## tetragonal SrTiO3 (I4/mcm, #140)
MACE-MPA-0 (machine-learned potential) results
volume: 12.2 Å³ per atom
experiment: volume = 11.84 Å³/atom (diffraction)

## AuTlSe2 (I-4m2, #119)
DFT-PBEsol results
volume: 24.4 Å³ per atom

## Pt3PdBiSb7 (R3, #146)
DFT-PBE results
volume: 23.8 Å³ per atom

## ordered Si0.5Sn0.5 (Amm2, #38)
DFT-PBEsol results
volume: 26.8 Å³ per atom

## ordered Zr0.5Ti0.5N (P-6m2, #187)
DFT-r2SCAN results
volume: 10.8 Å³ per atom

## Zr4AgCu (C2/m, #12)
SevenNet-0 (machine-learned potential) results
volume: 20.6 Å³ per atom

## ordered Mg0.5Cd0.5S (R3m, #160)
DFT-PBEsol results
volume: 23.6 Å³ per atom

## SrZrO3 (Pnma, #62)
DFT-PBEsol results
volume: 13.7 Å³ per atom
experiment: volume = 13.79 Å³/atom (diffraction)

## LaLuZr2O7 (Imma, #74)
r2SCAN+rVV10 results
volume: 13.5 Å³ per atom

## 2H-NbSe2 (P6_3/mmc, #194)
rev-vdW-DF2 results
volume: 21.4 Å³ per atom
experiment: volume = 21.44 Å³/atom (diffraction)

## Ni6CuAg2In3 (P-6m2, #187)
DFT-PBEsol results
volume: 15.5 Å³ per atom

## TaNbW2S5O3 (Cm, #8)
PET-MAD-S 1.6 (machine-learned potential) results
volume: 16.0 Å³ per atom

## MgAg2La (Fm-3m)
PET-MAD-S 1.6 (machine-learned potential) results
volume: 23.6 Å³ per atom

## ordered Ta0.5Nb0.5O2 (Pmmm, #47)
DFT-PBEsol results
volume: 11.7 Å³ per atom

## ordered Sn0.5Si0.25Ge0.25O2 (Pmmm, #47)
DFT-PBEsol results
volume: 10.5 Å³ per atom

## ordered In0.75Al0.25P0.75Sb0.125As0.125 (Cm, #8)
BLYP+D3(BJ) results
volume: 26.0 Å³ per atom

## HfGeSi4N8 (Pm, #6)
MACE-MPA-0 (machine-learned potential) results
volume: 11.9 Å³ per atom

## BC8 Ge
DFT-PBEsol results
volume: 21.0 Å³ per atom
experiment: Ge (Fd-3m): volume = 22.64 Å³/atom (298 K, diffraction)

## LiMg3 (Fm-3m, #225)
PET-OMAD-S (machine-learned potential) results
volume: 21.3 Å³ per atom

## PbCSi6 (R3m, #160)
SevenNet-l3i5 (machine-learned potential) results
volume: 19.8 Å³ per atom

## cuprite (Cu2O)
DFT-PBE results
volume: 13.2 Å³ per atom
experiment: volume = 12.96 Å³/atom (diffraction)

## CdZnF4 (Cmmm)
PET-OMAD-S+D3(BJ) (machine-learned potential) results
volume: 13.2 Å³ per atom

## ordered Sc0.6Al0.2In0.2N (Cm, #8)
PET-MAD-S 1.6 (machine-learned potential) results
volume: 11.0 Å³ per atom

## t-HfO2
DFT-r2SCAN results
volume: 11.1 Å³ per atom
experiment: HfO2 (P21/c): volume = 11.53 Å³/atom (diffraction)